Computed values

compound  space group  case  theory  remark  result  experiment
Co$_3$Cs$_2$KSe$_6$  C2/m  -  GLLB-SC  -  computed minimum vertical band gap 1.321 eV  -
AgNb$_8$Pd$_3$  C2/m  -  r2SCAN+SOC  -  average DOS within approximately ±0.4 eV of the Fermi level 0.689 states/eV per atom; E$_{mix}$ (ref. Nb$_2$Pd and Nb$_2$Ag, both Fmmm) -0.630 meV per atom  -
NiO$_2$Zn  Pmmm  -  DFT-PBEsol  -  shear modulus (VRH average) 75.17 GPa; polycrystalline Young's modulus (Hill) 200.8 GPa; max. Γ phonon freq. (computed cell) 530.4 cm-1; largest local magnetic moment (spin contribution) 1.331 Bohr magnetons; isotropic Poisson ratio (VRH) 0.336; polycrystalline longitudinal sound velocity 6.577 km s⁻¹  -
Pb2SnSe2Te  P-3m1  -  SevenNet-0 (machine-learned potential)  -  lowest Γ-point phonon frequency excluding acoustic modes (imaginary reported as negative) -30.28 cm-1  -
CaGeZn$_3$  I4mm  -  DFT-PBEsol  -  K$_0$ 70 GPa  -
Ge$_3$MoNbTi$_3$  P4mm  -  DFT-r2SCAN  -  average DOS within approximately ±0.2 eV of the Fermi level 0.456 states/eV per atom; spin polarization near the Fermi level 2.84 %; largest local magnetic moment (spin contribution) 0.764 Bohr magnetons  -
C$_2$CrMoTaV  P4mm  +2% uniaxial strain along [110]  MS-PBEl  -  average volume per atom 11.6 A^3/atom  -
Al$_3$In$_3$NP$_5$  P3m1  -  HISS  -  electron band mass 0.21 m_e  -
MgCdSn2O6  Pm  -  AM05  -  computed bandgap 1.33 eV  -
Ge$_2$LaPt$_2$  I4/mmm  on the lattice of LaNi2Ge2  DFT-PBEsol  -  computed bandgap 0.00 eV  unstrained Ge2LaPt2 (P21/c): band gap 0 eV (a metal, no gap)
MgY3Ga2  P4/mmm  -  DFT (LDA)  -  computed bandgap 0.00 eV  -
MgCd3  I4/mmm  -  r2SCAN+D3(BJ)  -  average volume per atom 20.7 A^3/atom  MgCd3 (P63/mmc): volume 21.22 Å³/atom (diffraction)
RaNiBr6  R-3m  -  DFT-HSE06  doubtful  computed bandgap 0.71 eV  -
AlAs  -  -  DFT-r2SCAN  -  computed bandgap 1.80 eV  band gap 2.16 eV (cubic, indirect)
LaH2I  R-3m  +4.5% shear strain between [11-20] and [1-100]  rSCAN  -  computed bandgap 2.54 eV  -
CoInSc$_2$  P4/mmm  -0.5% biaxial strain in the (100) plane  DFT-HSE06  -  net magnetic moment μ 0.28 μB/atom  -
GeS$_2$Se$_2$Ti  P$\bar{3}$m1  -  r2SCAN+rVV10  -  average volume per atom 21.1 A^3/atom  -
Ag$_2$CsRb$_3$Te$_4$Tl$_2$  Pm  -  DFT-PBEsol  -  ΔH$_f$ -0.59 eV/atom  -
MgCuP  P63mc  -  PET-OMAD-S (machine-learned potential)  doubtful: it relaxed to a cell whose proportions differ from the given one's by over 8%  K$_0$ 87 GPa  -
In$_4$NP$_3$  R3m  +2% biaxial strain in the (0001) plane  DFT-HSE06  doubtful: the average over energy may be far from the value at the Fermi level itself, and can even change the other way  average DOS within approximately ±0.2 eV of the Fermi level 0.030 states/eV per atom  -
AlBeInS$_2$Se$_2$  C2  -  RS-DDH  -  computed bandgap 2.97 eV  -
Ca$_3$STe$_2$  P$\bar{3}$m1  -  DFT-PBEsol  -  ΔH$_f$ -1.81 eV/atom  -
Ti2AgCuAl2  P-6m2  -  DFT-HSE06  -  average DOS within approximately ±0.2 eV of the Fermi level 0.632 states/eV per atom  -
IrKSe$_2$  R3m  -  LAK  doubtful: it includes the strain energy of another functional's geometry  ΔH$_f$ -0.76 eV/atom  -
Co$_2$V  Immm  -  PBEsol+DMFT  -  maximum long-time d-shell magnetic moment in the paramagnetic phase 0.347 Bohr magnetons; largest instantaneous d-shell magnetic moment 1.859 Bohr magnetons; quasiparticle mass renormalization 1.572  -
O$_4$SnZr  I4$_1$/a  -  MS-PBEl  doubtful: the cell and its end members may not have kept one structure  E$_{mix}$ (ref. ZrO$_2$ and SnO$_2$, both P42/nmc) -12.46 meV per atom  -
MgNb2O5  Cmcm  -  DFT-r2SCAN  without LO-TO splitting  highest Γ-point phonon frequency 931 cm-1  -
La2Al2Se3S  Cm  -  DFT-PBEsol  doubtful  static dielectric constant 21.5  -
Mg$_4$SeTe$_3$  R3m  -0.8% biaxial strain in the (0001) plane  DFT-r2SCAN  -  lowest Γ-point phonon frequency excluding acoustic modes (imaginary reported as negative) 31.96 cm-1; average electronic part of the relative permittivity 4.833; static refractive index n(0) averaged over directions 2.198; n$_e$ − n$_o$ 0.002  -
Ca2LaNbO6  R3  +2% biaxial strain in the (0001) plane  DFT-r2SCAN  -  lattice parameter along the a axis 5.887 Å; c 14.67 Å; ρ 4.617 g cm⁻³; avg. NN distance r$_{NN}$ 2.113 Å; minimum first-shell distance around Nb 1.956 Å; maximum distance from Nb to its first-shell neighbors 2.096 Å  -
AsGa$_4$Sb$_3$  Cm  -  DFT-r2SCAN  -  average volume per atom 27.3 A^3/atom  -
Ge$_2$SiSn$_3$  I$\bar{4}$m2  -  rev-vdW-DF2  without LO-TO splitting  highest Γ-point phonon frequency 317 cm-1  -